DFT results

formula & space group & case & measured & functional & remark & result \\
\hline
monoclinic H2CdSnO4 & Pm & - & - & MACE-MPA-0 (machine-learned potential) & - & K0 96 GPa \\
orthorhombic titanium hafnium molybdenum silicide Ti2HfMoSi4 & Pmm2 & - & - & r²SCAN+rVV10 & doubtful: it includes the strain energy of another functional's geometry & heat of formation -0.40 eV/atom \\
MgHfTiO5 & Amm2 & - & - & GGA-PBEsol & - & lowest zone-centre optic mode frequency (negative when imaginary) 82.52 cm-1 \\
orthorhombic hafnium niobium titanium oxide HfNbTi2O8 & Cmm2 & - & - & GGA-PBEsol & - & atomic volume 11.2 Å³/atom \\
rhombohedral nickel cobalt oxide NiCoO2 & R-3m & with the lattice vectors of PtCoO2 & - & GGA-PBE & - & mean carrier speed at the Fermi energy 1.609 10⁵ m/s; maximum spin magnetic moment on a single atom 0.602 Bohr magnetons \\
orthorhombic intermetallic LuAlSn & Imma & - & - & PET-OMAD-S (machine-learned potential) & - & atomic volume 21.9 Å³/atom \\
LuLaGeI2 & - & freestanding sheet, isotropic in-plane strain of +2.4% & - & HSE06@PBE & - & theoretical Eg (direct) 1.150 eV \\
A-type Y2O3 & P-3m1 & - & Y2O3 (Ia-3): shear modulus = 67 GPa, Young's modulus = 171.5 GPa, Poisson's ratio = 0.307 (single crystal, Brillouin scattering); Y2O3 (cubic, Ia-3): longitudinal speed of sound = 6.66 km/s (polycrystal, 298 K, resonance) & GGA-PBE & - & Voigt–Reuss–Hill shear modulus 42.45 GPa; VRH Young's modulus 115.6 GPa; ΔE relative to Ia-3 71.30 meV/atom; polycrystalline Poisson's ratio ν (Hill average) 0.362; polycrystalline P-wave velocity 5.998 km s⁻¹ \\
orthorhombic ordered Sn0.25Si0.25Ge0.5O2 & Imm2 & - & - & GGA-PBEsol & - & atomic volume 9.7 Å³/atom \\
SnSi3 & P-4m2 & +3% biaxial strain in the (001) plane & - & GFN1-xTB (tight binding) & without LO-TO splitting & ω_max(Γ) 431 cm-1 \\
monoclinic hafnium titanium vanadium oxide Hf2TiVO8 & Cm & - & - & GGA-PBE & - & maximum spin magnetic moment on a single atom 0.665 Bohr magnetons \\
tetragonal cobalt nickel silicide CoNiSi4 & P4/mmm & ε_biax = +2% in the (001) plane, all other strains zero & - & GGA-PBEsol & - & electronic DOS in a window of about ±0.2 eV centered on the Fermi energy 0.195 states/eV per atom; half-trace of the in-plane stress tensor (compression negative) 6.985 GPa \\
NaCl-type AlP & - & - & - & RPBE & doubtful: it includes the strain energy of another functional's geometry & E − EWZ 315.8 meV/atom \\
monoclinic lanthanum yttrium ruthenium phosphide LaYRu4P4 & C2/m & - & - & GGA-PBE & - & heat of formation -1.03 eV/atom \\
rhombohedral ordered Ga0.5Al0.5Sb & R3m & (0001) plane strained biaxially by -3% & - & PET-OMAD-S+D3(BJ) (machine-learned potential) & - & atomic volume 26.7 Å³/atom \\
orthorhombic lithium copper iron fluoride Li2CuFeF7 & Imma & - & - & r²SCAN & - & net magnetic moment μ 0.36 Bohr magnetons per atom \\